Computed values

TcCs2F6 (P-3m1, trigonal) by DFT-r2SCAN -> lattice constant a 6.245 Å, lattice constant c 4.981 Å [experiment: a = 6.24, c = 4.98 Å (single crystal, 200 K, single-crystal X-ray diffraction)]
ordered Sn0.2Ge0.8S0.2Te0.8 (Cm, monoclinic) by DFT-PBEsol -> lattice constant a 7.213 Å, lattice constant b 4.137 Å, lattice constant c 17.30 Å, density 6.170 g/cm³, mean distance to the nearest neighbour 2.783 Å, mean distance from Te to its 3 nearest neighbours 2.842 Å
In3Al4P2As5 (P1), Si substituting for P (site 2 of 2), 1 in 4 by DFT-r2SCAN -> lattice constant a 4.074 Å, lattice constant b 9.238 Å, lattice constant c 10.09 Å, mean distance from the doped site to its 4 nearest neighbours 2.528 Å, change in volume per atom 0.637 %
FrKCl2 (R-3m) by DFT-r2SCAN -> lattice constant a 4.700 Å, lattice constant c 23.75 Å